DFT results

r2SCAN gives Ag4AlIn3Se8 [C2] an orientationally averaged effective hole mass (harmonic average) of 0.267 m_e and an energy relative to the composition-weighted average of AgInSe2 and AgAlSe2 in their I-42d forms of 3.813 meV/atom.
HISS predicts that the (001) facet of lutetium orthovanadate [P2/c] (slab thickness = 5.1 Å) has a calculated minimum vertical band gap of 5.334 eV. As measured, bulk LuVO4 (I41/amd) has a band gap of 3.79 eV (normal-incidence reflectance maximum).
r2SCAN gives a neutral hydrogen interstitial defect in Hf2GeSiO8 [Cmmm] (24-atom supercell, referenced to the pure elements) an E_f of 0.94 eV.
LDA gives a tin-on-zinc substitution in rocksalt zinc oxide [Fm-3m] (1 out of 27) (remark: doubtful: it includes the strain energy of another functional's geometry) an energy of substitution of 2.07 eV.
MACE-MPA-0 (machine-learned potential) predicts that CoMoVTi [F-43m] (remark: without LO-TO splitting) has an ω_max(Γ) of 215 1/cm.
SG4 predicts that a neutral nitrogen interstitial defect in Cu4Te2S [P21/m] (28 atoms/cell) has a density of states N(E) averaged over approximately EF ± 0.4 eV of 0.482 states/eV per atom.
PBEsol gives neutral antisite arsenic on the sulfur sublattice in Y8GeAs4S3 [R-3m] (32 atoms/cell) a density of states N(E) averaged over approximately EF ± 0.4 eV of 0.215 states/eV per atom.
LDA predicts that the (010) facet of Y6CSe5 [C2/m] (slab thickness = 17.8 Å) (remark: doubtful: it includes the strain energy of another functional's geometry) has an E_surf of 1.03 J/m^2.
r2SCAN+D3(BJ) gives S substituting for O (6-fold site) in Ca6SnO8 [Fm-3m] (1 in 16) (remark: doubtful: it includes the strain energy of another functional's geometry) an energy of substitution of 3.65 eV.
r2SCAN+SOC predicts that Ge substituting for In in L12 Pt3In [Pm-3m] (1 in 8) has a density of states N(E) averaged over approximately EF ± 0.4 eV of 0.618 states/eV per atom.
PBEsol predicts that the (010) facet of AgCsS3 [C2/c] (slab thickness = 12.9 Å) has an electron affinity χ of 3.52 eV.
GW (G0W0@r2SCAN) predicts that silica [P1] has a calculated widest gap in the density of states around EF of 9.089 eV and a calculated energy gap between occupied and unoccupied states of 9.089 eV. As measured, SiO2 (phase not stated) has a band gap of 9.0 eV (300 K).
r2SCAN predicts that the (11-20) facet of Sn2Zn2LaMg2 [R-3m] (slab thickness = 4.7 Å) has a mean nearest-neighbor separation of 2.790 angstrom, a film thickness t from the outermost nuclear positions of 2.876 angstrom and a separation of the closest pair of atoms of 2.507 angstrom.
PBEsol predicts that Cd substituting for Sn in Ga5AlSn [P4/mmm] (1 in 4) has a density of states N(E) averaged over approximately EF ± 0.4 eV of 0.389 states/eV per atom.
HSE12 predicts that the (010) facet of KCl2 [C2/m] (slab thickness = 4.3 Å) has an ionization energy of 7.40 eV.
HSE06 gives the (010) facet of Pb4S3Se [P21/m] (slab thickness = 4.2 Å) an E_surf of 0.16 J/m^2.
r2SCAN gives Al5As3Se3 [Pmm2] a formation energy per atom of -0.80 eV/atom.
HSE06 gives a niobium-on-silicon substitution in ThSi2-type yttrium disilicide (1 out of 20) an energy of substitution of 0.60 eV.
HSE06 predicts that the (100) facet of VNb5 [C2/m] (slab thickness = 19.4 Å) has an electron work function of 3.65 eV.
WC predicts that an arsenic-on-silicon substitution (site 2 of 3) in Ge2Si3 [I-4m2] (1 out of 18) (remark: doubtful: it includes the strain energy of another functional's geometry) has an energy of substitution of 0.57 eV.
r2SCAN gives a neutral Ga vacancy (next to 2 As and 2 P) in In2Ga2P3As [Amm2] (32-atom cell) (remark: doubtful: the moment doesn't fit the electron count, so bands are partly filled on this k-mesh) a calculated widest gap in the density of states around EF of 0.730 eV and a calculated energy gap between occupied and unoccupied states of 0.000 eV.
PET-MAD-S 1.6 (machine-learned potential) predicts that a neutral missing titanium atom (site 3 of 4) in Ti8CN3 [P-4m2] (24-atom supercell, referenced to the pure elements) has an E_f of 4.40 eV.
r2SCAN gives the (010) facet of Sn3Pd2RhYLa2 [Amm2] (slab thickness = 6.5 Å) an electron work function of 2.60 eV.
HSE06 predicts that the (11-20) facet of Mo3V2Nb4 [P-3m1] (slab thickness = 6.7 Å) (remark: doubtful: it includes the strain energy of another functional's geometry) has an E_surf of 2.77 J/m^2.